Calculated properties

Task: estimate the PET-OMAD-S (machine-learned potential) result for zinc-blende ZnS (F-43m) (-0.8% uniaxial strain along [111]).
Answer: κ_l,avg (300 K) 44.12 W/(m·K), lattice thermal conductivity κ_⊥ (normal to c) at 300 K 45.23 W/(m·K), c-axis lattice thermal conductivity at 300 K 41.90 W/(m·K) and isotopically pure lattice thermal conductivity κ_pure at 300 K, averaged over x, y and z 51.50 W/(m·K)
Experimentally, ZnS (cubic, F-43m) has a thermal conductivity of 27 W/(m K) (single crystal, undoped). Experimentally, unstrained ZnS (F-43m) has a thermal conductivity of 27 W/(m K) (m-ZnS grade) and a thermal conductivity of 27 W/(m K) (300 K).